## Ge7S3Se2Te2 [Cm, no. 8], neutral Se on the Te site (site 2 of 2), cell size N_atoms = 42
revM06 results
remark: doubtful
calculated widest gap near the Fermi level: 1.923 eV
calculated gap between filled and empty levels: 1.923 eV

## Pb7S5Se2 [I4/mmm, no. 139]
DD-RSH-CAM results
calculated widest gap near the Fermi level: 0.579 eV
calculated gap between filled and empty levels: 0.579 eV

## NaScAs2O7 [C2], neutral As vacancy, 33-atom cell
RS-DDH results
calculated widest gap near the Fermi level: 4.351 eV
calculated gap between filled and empty levels: 4.351 eV
net spin moment of the cell: 1 μB
largest spin moment on one atom: 0.381 μB

## Ca4IrO6 [R-3c, no. 167]
r²SCAN results
remark: doubtful: the cells may differ in a second way, such as a distortion that only some of them made, so their differences needn't come from the stated change
calculated widest gap near the Fermi level: 2.785 eV

## Cd5SSeTe3 [Cm, no. 8], neutral interstitial Se, cell size N_atoms = 30
HSEsol results
calculated widest gap near the Fermi level: 1.078 eV
calculated gap between filled and empty levels: 1.078 eV

## Sr2PtH4 [I4/mmm], neutral H vacancy (1-fold site), 35-atom cell
r²SCAN results
calculated widest gap near the Fermi level: 0.927 eV
calculated gap between filled and empty levels: 0.927 eV

## 2H-tungsten(IV) sulfide [P63/mmc, no. 194]
GGA-PBEsol results
calculated widest gap near the Fermi level: 0.992 eV
calculated gap between filled and empty levels: 0.992 eV
experimental value: band gap = 1.4 eV (indirect, bulk)

## Rb2AuBi [Cmcm]
HSE results
calculated widest gap near the Fermi level: 1.283 eV
calculated gap between filled and empty levels: 1.283 eV

## Sc13Ag13SO25 [R3]
HSE results
calculated widest gap near the Fermi level: 3.489 eV
calculated gap between filled and empty levels: 3.489 eV

## LiInPb2O6 [R3, no. 146]
r2SCAN+rVV10 results
calculated widest gap near the Fermi level: 0.913 eV
calculated gap between filled and empty levels: 0.913 eV

## yttrium monoaluminate (YAlO3) [Pnma, no. 62], substitutional Hg on the Al site, 1 in every 8 substituted
r²SCAN results
calculated widest gap near the Fermi level: 4.202 eV
calculated gap between filled and empty levels: 0.415 eV

## La2Zr2O7 [Fd-3m], Lu substituting for La, 1 in 8
DD-r2SCANH results
calculated widest gap near the Fermi level: 6.339 eV
calculated gap between filled and empty levels: 6.339 eV

## bismuth orthotantalate (BiTaO4) [P-1, no. 2], substitutional Ni on the Bi site (site 2 of 2), with 25% nickel
HISS results
calculated widest gap near the Fermi level: 2.902 eV
calculated gap between filled and empty levels: 2.902 eV
net spin moment of the cell: 1 μB
largest spin moment on one atom: 0.943 μB
experimental value: undoped BiTaO4 (P-1): band gap = 2.77 eV (powder, UV-visible diffuse reflectance)

## Li3MoO3F3 [R3, no. 146], neutral Mo vacancy, cell size N_atoms = 40
GGA-PBEsol results
calculated widest gap near the Fermi level: 2.819 eV
calculated gap between filled and empty levels: 2.819 eV

## MgCd2ZnO4 [P1], neutral Zn vacancy, 32-atom cell
DFT-LDA results
calculated widest gap near the Fermi level: 0.661 eV
calculated gap between filled and empty levels: 0.000 eV

## GeSi7 [Pmma]
evGW0@PBEsol results
calculated widest gap near the Fermi level: 0.741 eV
calculated gap between filled and empty levels: 0.741 eV